First-principles data

MgGeAs2 (Pna21) / GLLB-SC / computed band gap 1.70 eV
Cd3Sn2CuO6 (P4mm) / DFT-LDA / ΔH_f -0.89 eV atom⁻¹
InSn (Cmme) / rev-vdW-DF2 / mean atomic volume 28.7 Å³/atom
HfWCSi (R3m), -3% biaxial strain in the (0001) plane, other dimensions held / GGA-PBEsol / electronic density of states near the Fermi level (within about 0.2 eV) 0.502 states/eV per atom / Fermi velocity averaged over the Fermi surface 4.104 10⁵ m/s / energy relative to the unstrained structure 36.77 meV per atom / mean in-plane stress σ_∥ (positive = tensile) -14.75 GPa
HfSiCSn (Cm), at 0.5 GPa / revPBE / electronic density of states near the Fermi level (within about 0.4 eV) 0.502 states/eV per atom
NaO3Cl (P21/m) / SevenNet-l3i5 (machine-learned potential) (remark: doubtful: it relaxed to a cell whose proportions differ from the given one's by over 8%) / mean atomic volume 15.0 Å³/atom [observed: NaO3Cl (P21/c): volume = 14.67 Å³/atom (diffraction)]
GaAl5N6 (P31m), -2% biaxial strain in the (11-20) plane / GGA-PBE / strain along the (11-20) plane normal 1.248 %
In2GaAlO6 (Cm) / GGA-PBE / mean atomic volume 11.8 Å³/atom